Computed values

We ran DFT (PBEsol) on ZnO (zinc oxide) (No. 156) ((0001)-plane biaxial strain: +2.4%, cell clamped out of plane) (remark: without LO-TO splitting) and found that its ω_max(Γ) is 509 1/cm. As measured, ZnO (P63mc) has a highest zone-centre phonon of 552 cm⁻¹ (the silent B1 mode, at 10 K, by inelastic neutron scattering, on a single crystal). We ran PET-MAD-S 1.6 (machine-learned potential) on the Cd-Pt-Ag compound Cd2PtAg (No. 123) (remark: without LO-TO splitting) and found that its ω_max(Γ) is 156 1/cm. We ran hybrid DFT (HSE06) on Cd5ZnSSe5 (No. 146) (biaxial ε∥ = +1%, (0001) plane) (remark: without LO-TO splitting) and found that its ω_max(Γ) is 263 1/cm. We ran DFT (r2SCAN) on the Fe-Rh-Al compound FeRh3Al2 (No. 123) (remark: without LO-TO splitting) and found that its ω_max(Γ) is 384 1/cm. We ran SevenNet-0 (machine-learned potential) on DyMn2GeSi (No. 107) (at the lattice parameters of LaMn2GeSi) (remark: without LO-TO splitting) and found that its ω_max(Γ) is 308 1/cm. When the hafnium selenide HfSe (No. 194) is calculated with DFT (r2SCAN) (remark: without LO-TO splitting), the ω_max(Γ) is 199 1/cm. When ZnHgTe2 (P3m1) (+1.5% biaxial strain in the (11-20) plane) is calculated with DFT (PBEsol) (remark: without LO-TO splitting), the ω_max(Γ) is 175 1/cm. We ran LC-ωPBE on the potassium lead iridium hydride KPbIrH6 (No. 216) (remark: without LO-TO splitting) and found that its ω_max(Γ) is 2070 1/cm. When In3Al2N3P2 (No. 160) (at the lattice parameters of Ga3Al2N3P2) is calculated with PET-OMat-S (machine-learned potential) (remark: without LO-TO splitting), the ω_max(Γ) is 819 1/cm. When Si3C (P-3m1) (+2% uniaxial strain along [11-20]) is calculated with DFT (r2SCAN) (remark: without LO-TO splitting), the ω_max(Γ) is 741 1/cm. We ran hybrid DFT (HSE06) on L12 TiIr3 (biaxial ε∥ = +2%, (001) plane) (remark: without LO-TO splitting) and found that its ω_max(Γ) is 200 1/cm. When NbS (P-6m2) (+2% biaxial strain in the (10-10) plane) is calculated with SevenNet-0 (machine-learned potential) (remark: without LO-TO splitting), the ω_max(Γ) is 244 1/cm. When the Hf-Zr-Rh compound Hf2ZrRh (No. 123) (+1.6% strain along the [110] axis, no transverse cell relaxation) is calculated with DFT (PBEsol) (remark: without LO-TO splitting), the ω_max(Γ) is 184 1/cm. When ZnMoO4 (P2/c) (-3% biaxial strain in the (100) plane) is calculated with DFT (r2SCAN) (remark: without LO-TO splitting), the ω_max(Γ) is 886 1/cm. Experimentally, unstrained ZnMoO4 (P2/c) has a highest zone-centre phonon of 878 cm⁻¹ (powder, FT-Raman). We ran HSEsol on cubic potassium tantalate (sheared by +2.4% between the [001] and [110] axes) (remark: without LO-TO splitting) and found that its ω_max(Γ) is 559 1/cm. As measured, unstrained KTaO3 (cubic perovskite, Pm-3m) has a highest zone-centre phonon of 838 cm⁻¹ (295 K, infrared reflectance). When the beryllium zinc sulfide BeZn3S4 (No. 215) (+1.6% strain along the [001] axis, no transverse cell relaxation) is calculated with DFT (r2SCAN) (remark: without LO-TO splitting), the ω_max(Γ) is 477 1/cm. When the Nb-Ni compound Nb5Ni (No. 123) is calculated with DFT (PBEsol) (remark: without LO-TO splitting), the ω_max(Γ) is 231 1/cm. We ran DFT (r2SCAN) on the calcium tin telluride Ca4SnTe5 (No. 139) (remark: without LO-TO splitting) and found that its ω_max(Γ) is 186 1/cm. We ran EAM (force field) on the Mg-Cu-Al compound MgCuAl4 (No. 12) (remark: without LO-TO splitting) and found that its ω_max(Γ) is 347 1/cm. We ran DFT (PBEsol) on the magnesium rhodium nickel carbide MgRh2NiC (No. 123) ((110)-plane biaxial strain: -2.4%, cell clamped out of plane) (remark: without LO-TO splitting) and found that its ω_max(Γ) is 663 1/cm. When Pb2SiO4 (I4/mmm) is calculated with HISS (remark: without LO-TO splitting), the ω_max(Γ) is 740 1/cm. When cubic perovskite yttrium orthoaluminate (No. 221) is calculated with SevenNet-l3i5 (machine-learned potential) (remark: without LO-TO splitting), the ω_max(Γ) is 726 1/cm. We ran PET-OMAD-S (machine-learned potential) on ordered InGa0.5Al0.5O3 (No. 187) (remark: without LO-TO splitting) and found that its ω_max(Γ) is 708 1/cm. When Cu10SnGe (C2/m) is calculated with DFT (PBEsol) (remark: without LO-TO splitting), the ω_max(Γ) is 244 1/cm. We ran DFT (PBEsol) on the sodium palladium hydride Na2PdH6 (No. 225) (+2% [001] uniaxial strain) (remark: without LO-TO splitting) and found that its ω_max(Γ) is 1961 1/cm. We ran MACE-MPA-0 (machine-learned potential) on Zr6C2B (No. 162) (remark: without LO-TO splitting) and found that its ω_max(Γ) is 482 1/cm. When BeSe (beryllium selenide) (No. 136) (+2% [001] uniaxial strain) is calculated with DFT (r2SCAN) (remark: without LO-TO splitting), the ω_max(Γ) is 555 1/cm. In the lab, BeSe (F-43m) shows a highest zone-centre phonon of 501 cm⁻¹ (film, Raman scattering). When ordered Cd0.25Hg0.75O (No. 6) is calculated with HSE06+D3(BJ) (remark: without LO-TO splitting), the ω_max(Γ) is 619 1/cm. When D022 VNi3 (I4/mmm) (+3.38% shear strain between [100] and [001]) is calculated with hybrid DFT (HSE06) (remark: without LO-TO splitting), the ω_max(Γ) is 288 1/cm. When the indium tin antimonide InSnSb (No. 186) (+2.4% [0001] uniaxial strain) is calculated with DFT (PBEsol) (remark: without LO-TO splitting), the ω_max(Γ) is 135 1/cm. When r-BN (R3m) (at 1.5 GPa) is calculated with r2SCAN+rVV10 (remark: without LO-TO splitting), the ω_max(Γ) is 1371 1/cm. When BN (rhombohedral, ABC stacking, R3m) at ambient pressure is measured, the highest zone-centre phonon is 1366 cm⁻¹ (powder, Raman spectroscopy). We ran PBEsol+D3(BJ) on NaLi4NBr2 (R-3m) (remark: without LO-TO splitting) and found that its ω_max(Γ) is 707 1/cm.